Calculated properties

When Te4Ti2Zn (C2/m) is calculated with GGA-PBEsol, the cell volume per atom is 23.6 Å3/atom.
When Fe5MnPt2 (Pmmm) is calculated with vdW-DF2 (remark: doubtful: it relaxed to a cell whose proportions differ from the given one's by over 8%), the cell volume per atom is 14.3 Å3/atom.
We ran HSE06+D3(BJ) on C6H10S6 (C2) (pressurized to 6 GPa) and found that its cell volume per atom is 10.2 Å3/atom.
We ran HSE on O6Sr2TiZr (C2/m) and found that its cell volume per atom is 12.8 Å3/atom.
When Al10MgO16 (R3m) (-1.6% strain applied along the [1-100] axis) is calculated with r²SCAN, the cell volume per atom is 9.2 Å3/atom.
When CuGaC4N4 (P-43m) is calculated with MACE-MPA-0 (machine-learned potential), the cell volume per atom is 20.3 Å3/atom.
When CuF6Rb (R-3) is calculated with GGA-PBEsol (remark: doubtful: two programs disagree under PBEsol), the cell volume per atom is 15.1 Å3/atom.
When β-brass (CuZn) (Pm-3m) (-1.5% biaxial strain in the (111) plane) is calculated with DFT-LDA, the cell volume per atom is 11.5 Å3/atom. In experiments on unstrained CuZn (Pm-3m), the volume is 12.77 Å³/atom (diffraction).
When Br4I2K2Te (C2/m) is calculated with HSE, the cell volume per atom is 39.4 Å3/atom.
When CdMg2Te4Zn (Cm) (-1.5% strain applied along the [001] axis) is calculated with r²SCAN, the cell volume per atom is 32.6 Å3/atom.
We ran GGA-PBEsol on CoCu2I4 (Fmm2) ((001) biaxial strain, ε = +2.25%) and found that its cell volume per atom is 29.5 Å3/atom.
We ran MACE-MPA-0 (machine-learned potential) on B2S4Sr (R-3) and found that its cell volume per atom is 23.4 Å3/atom. Experiment gives it a volume of 21.93 Å³/atom (diffraction).
When Ta2Si (I4/mcm) is calculated with SG4, the cell volume per atom is 15.9 Å3/atom.
When La4Ir3Ge (Pmm2) is calculated with GGA-PBEsol, the cell volume per atom is 23.9 Å3/atom.
We ran r²SCAN on LuO3V perovskite (pressurized to 5 GPa) and found that its cell volume per atom is 10.7 Å3/atom.
We ran PET-OMat-S (machine-learned potential) on CoFe6Ni (Cmmm) and found that its cell volume per atom is 11.4 Å3/atom.
We ran DFT-LDA on bcc Ag (+3.6% strain applied along the [001] axis) and found that its cell volume per atom is 16.3 Å3/atom. In experiments on unstrained Ag (Fm-3m), the volume is 17.05 Å³/atom (293 K, diffraction).
We ran GGA-PBEsol on LuGaB2O6 (R-3) and found that its cell volume per atom is 9.9 Å3/atom.
We ran r²SCAN on CuP2Zr (P4/nmm) (pressurized to 3 GPa) and found that its cell volume per atom is 14.8 Å3/atom.
When zinc-blende BeS (F-43m) is calculated with r²SCAN, the cell volume per atom is 14.5 Å3/atom.
When Pd6Pt (C2/m) is calculated with EAM (force field), the cell volume per atom is 14.6 Å3/atom.
We ran r²SCAN on BiHf2N (R3m) and found that its cell volume per atom is 17.5 Å3/atom.
When Al2Cu3PdZr2 (P3m1) is calculated with r²SCAN, the cell volume per atom is 15.8 Å3/atom.
We ran HSE on BaRh2Sn (P63/mmc) and found that its cell volume per atom is 24.5 Å3/atom.